Formula  Symmetry  System  Theory  Remark  Result  expt.
ZrCuGe2  P4/nmm  Si substituting for Ge (4-fold site), 1 in 16  DFT (PBEsol)  -  substitution energy -0.12 eV  -
4Hb-TaS2  -  -  HISS+SOC  -  density of states within about 0.4 eV of the Fermi level 0.399 states/eV per atom  -
N2 W1 Zn1  P6_3mc  Bi-for-W substitution, 1-in-8 replacement  SG4  doubtful: it includes the strain energy of another functional's geometry  substitution energy 8.25 eV  -
thortveitite-type In2Ge2O7  C2/m  -  hybrid DFT (HSE06)  -  lattice constant a 6.678 Å; lattice constant b 8.843 Å; lattice constant c 4.951 Å  a = 6.647, b = 8.773, c = 4.918 Å (300 K, X-ray diffraction, on the paper's own axes)